TaCrC (space group P3m1), -0.75% biaxial strain in the (11-20) plane / GGA-PBEsol (remark: without LO-TO splitting) / highest-frequency Γ mode without LO–TO splitting: 700 cm-1
Al3InSi2O10 (space group No. 34) / r²SCAN (remark: without LO-TO splitting) / highest-frequency Γ mode without LO–TO splitting: 1046 cm-1
NbTe2Br2 (space group P-1), +3% biaxial strain in the (001) plane / rVV10 (remark: without LO-TO splitting) / highest-frequency Γ mode without LO–TO splitting: 243 cm-1
InVO4-V, under biaxial strain of +3% in the (001) plane, other dimensions fixed / GGA-PBEsol (remark: without LO-TO splitting) / highest-frequency Γ mode without LO–TO splitting: 757 cm-1 [experimental value: unstrained InVO4 (Cmcm): highest zone-centre phonon 918 cm⁻¹ (Raman)]
wurtzite ZnSe (space group P63mc), at 1 GPa / PET-OMAD-S (machine-learned potential) (remark: without LO-TO splitting) / highest-frequency Γ mode without LO–TO splitting: 219 cm-1 [experimental value: ZnSe (zinc blende, F-43m) at ambient pressure: highest zone-centre phonon 205 cm⁻¹ (powder, 300 K, Raman scattering)]
Zn5S3SeTe (space group R3m), -1.5% biaxial strain in the (10-10) plane / PET-OMat-S (machine-learned potential) (remark: without LO-TO splitting) / highest-frequency Γ mode without LO–TO splitting: 327 cm-1
MgCu2Ga (space group No. 123) / HSE (remark: without LO-TO splitting) / highest-frequency Γ mode without LO–TO splitting: 287 cm-1
TiHfSSe3 (space group No. 156), under 0.5 GPa / r2SCAN+rVV10 (remark: without LO-TO splitting) / highest-frequency Γ mode without LO–TO splitting: 325 cm-1
K2HgSiSe4 (space group No. 121), uniaxial strain ε = -2.4% along [001] / r²SCAN (remark: without LO-TO splitting) / highest-frequency Γ mode without LO–TO splitting: 398 cm-1
CaZn3Au4 (space group No. 123) / PET-MAD-S 1.6 (machine-learned potential) (remark: without LO-TO splitting) / highest-frequency Γ mode without LO–TO splitting: 232 cm-1
wurtzite GaP, +3% isotropic strain within the (11-20) plane / GGA-PBEsol (remark: without LO-TO splitting) / highest-frequency Γ mode without LO–TO splitting: 345 cm-1 [experimental value: unstrained GaP (F-43m): highest zone-centre phonon 366 cm⁻¹ (300 K, infrared reflectivity)]
SrCuSi (space group No. 194) / PET-MAD-S 1.6 (machine-learned potential) (remark: without LO-TO splitting) / highest-frequency Γ mode without LO–TO splitting: 290 cm-1
LiCaRuGa3 (space group No. 160), -0.75% isotropic strain within the (0001) plane / r²SCAN (remark: without LO-TO splitting) / highest-frequency Γ mode without LO–TO splitting: 343 cm-1
LaGe5 (space group No. 71), under biaxial strain of +2.25% in the (100) plane, other dimensions fixed / r²SCAN (remark: without LO-TO splitting) / highest-frequency Γ mode without LO–TO splitting: 207 cm-1
La2MgO2 (space group I4/mmm) / SevenNet-l3i5 (machine-learned potential) (remark: without LO-TO splitting) / highest-frequency Γ mode without LO–TO splitting: 408 cm-1
In2Ga2As3Sb (space group P3m1), +1% biaxial strain in the (0001) plane, other dimensions held / PET-OMat-S (machine-learned potential) (remark: without LO-TO splitting) / highest-frequency Γ mode without LO–TO splitting: 230 cm-1
Mg2In3 (space group R-3m) / HISS (remark: without LO-TO splitting) / highest-frequency Γ mode without LO–TO splitting: 236 cm-1
InNbO4 (space group No. 13), under 4 GPa / GGA-PBEsol (remark: without LO-TO splitting) / highest-frequency Γ mode without LO–TO splitting: 808 cm-1 [experimental value: InNbO4 (P2/c) at ambient pressure: highest zone-centre phonon 817 cm⁻¹ (powder, Raman spectroscopy)]
Ga3AlAsSb2P (space group Pm) / r²SCAN (remark: without LO-TO splitting) / highest-frequency Γ mode without LO–TO splitting: 407 cm-1
TaNbAsP3 (space group No. 8) / MACE-MPA-0 (machine-learned potential) (remark: without LO-TO splitting) / highest-frequency Γ mode without LO–TO splitting: 339 cm-1
NaSbTe2 (space group No. 160) / GGA-PBEsol (remark: without LO-TO splitting) / highest-frequency Γ mode without LO–TO splitting: 168 cm-1
La2SeO5 (space group No. 39), under 8 GPa / r²SCAN (remark: without LO-TO splitting) / highest-frequency Γ mode without LO–TO splitting: 844 cm-1
TaAlPt3 (space group No. 63) / GGA-PBEsol (remark: without LO-TO splitting) / highest-frequency Γ mode without LO–TO splitting: 268 cm-1
Fe3CoMn2 (space group P4/mmm), at 10 GPa / SevenNet-l3i5 (machine-learned potential) (remark: without LO-TO splitting) / highest-frequency Γ mode without LO–TO splitting: 434 cm-1